Calculated properties

At the HSE06 hybrid DFT level, Au6PNbS8 (space group P-4m2) shows a volumetric mass density of 5.643 g/cm^3, a ⟨dNN⟩ of 2.311 Å, an a-axis lattice constant of 8.690 Å, a lattice parameter c of 6.087 Å and a mean first-shell distance at the Au site of 2.683 Å.

At the r2SCAN meta-GGA level, Zn2Pb3Te5 (space group R-3m, No. 166) (with the lattice vectors of Pb3Cd2Te5) shows a near-Fermi-level density of states (DOS, window half-width ≈ 0.2 eV) of 0.034 states/eV per atom.

At the PET-OMAD-S (machine-learned potential) level, AlAg4La5 (space group P4/mmm, No. 123) shows a mean atomic volume of 26.4 Å³ per atom.

According to AM05, α-V2O5 has a calculated bandgap of 1.69 eV. Experimentally, it has an optical gap of 2.2 eV (orthorhombic, single crystal, optical absorption edge).

At the MS0 level, Al5GaAs4Sb2 (space group P3m1, No. 156) shows a mean atomic volume of 25.2 Å³ per atom.

According to DFT-LDA, Sb3AlN2As2 (space group P3m1, No. 156) has a mean atomic volume of 21.8 Å³ per atom.

According to HSE06+D3(BJ), Te2SbAsCl2 (space group Cm) (on the lattice of Te2BiAsCl2) has a calculated bandgap of 1.23 eV.

At the r²SCAN+D3(BJ)-ATM level, C12H16CdN2O8 (space group C2/m, No. 12) (pressurized to 4.5 GPa) shows a hole conductivity effective mass (directional harmonic mean) of 2.570 m₀.

According to r2SCAN meta-GGA, NiCoRh2Cr2 (space group Pm, No. 6) has an avg. NN distance at the Rh site (12 neighbors) of 2.566 Å.

According to PET-OMat-S (machine-learned potential), Sn2In3Ag3Cu4 (space group R3m, No. 160) has a formation energy per atom of 0.06 eV per atom.

According to DFT (PBEsol), beta-Li3PO4 (space group Pmn2_1, No. 31) (ε_[100] = -2%, uniaxial) (remark: without LO-TO splitting) has an ω_max(Γ) of 1024 cm-1. Experiment gives unstrained Li3PO4 (Pmn21) a highest zone-centre phonon of 1093 cm⁻¹ (powder, infrared absorption).

According to PET-OMat-S (machine-learned potential), AlPtCoRu (space group F-43m, No. 216) has a stiffness matrix element C11 of 165.5 GPa, a stiffness matrix element C12 of 202.4 GPa and a stiffness matrix element C44 of 88.05 GPa.

According to rVV10, InNF (space group C2/m, No. 12) has a mean atomic volume of 20.8 Å³ per atom.

At the SOGGA level, α-Pd3Nb shows a formation energy per atom of -0.47 eV per atom.

At the HSE06 hybrid DFT level, β-SnSe ((001) plane strained biaxially by +3%) shows a calculated direct band gap of 0.801 eV and a hole conductivity effective mass (directional harmonic mean) of 0.117 m₀. When unstrained SnSe (orthorhombic Pnma (layered, black-phosphorus-like)) is measured, the hole mass is 0.2 m_e (Shubnikov-de Haas oscillations). When unstrained SnSe (orthorhombic, Pnma) is measured, the smallest direct gap is 1.2 eV (300 K).

According to DFT (PBEsol), OsCoBa2O6 (space group I4/mmm, No. 139) (with the lattice vectors of Sr2CoOsO6) has a compression modulus of 209 GPa.

At the PBEsol+D3(BJ) level, ordered Cd0.5Zn0.5Se (space group P3m1, No. 156) shows a lowest q = 0 optical phonon frequency ν_opt (minus sign if imaginary) of 36.69 cm-1.

According to TASK, Mg2PbSnSe2Te2 (space group P3m1, No. 156) has a strong-absorption onset (α = 10 μm⁻¹) of 3.051 eV, a reflectivity at 589 nm of 22.06 %, an index of refraction at 589 nm of 2.771, an optical constant k at λ = 589 nm of 0.000, an index of refraction at 193 nm of 1.037 and an optical constant k at λ = 193 nm of 1.481.

According to GAM, MgAg6Al (space group P4/mmm) (remark: without LO-TO splitting) has an ω_max(Γ) of 230 cm-1.

At the DFT-LDA level, ordered Al0.875In0.125As (space group P-3m1, No. 164) (with the lattice vectors of Al7InP8) shows a near-Fermi-level density of states (DOS, window half-width ≈ 0.4 eV) of 0.209 states/eV per atom.

According to v2-sregTM, CsMnNiCl6 (space group P312) has a net magnetization of 0.67 Bohr magnetons per atom.

At the r2SCAN meta-GGA level, Ag2Co3Ti2 (space group R3m, No. 160) (remark: doubtful: two programs disagree under PBEsol) shows a net magnetization of 0.71 Bohr magnetons per atom.

At the HSE06 hybrid DFT level, SnCu5Mg (space group P4/mmm, No. 123) shows a mean atomic volume of 15.2 Å³ per atom.

At the DFT (PBEsol) level, Ag3Au2 (space group R-3m, No. 166) shows a near-Fermi-level density of states (DOS, window half-width ≈ 0.2 eV) of 0.270 states/eV per atom.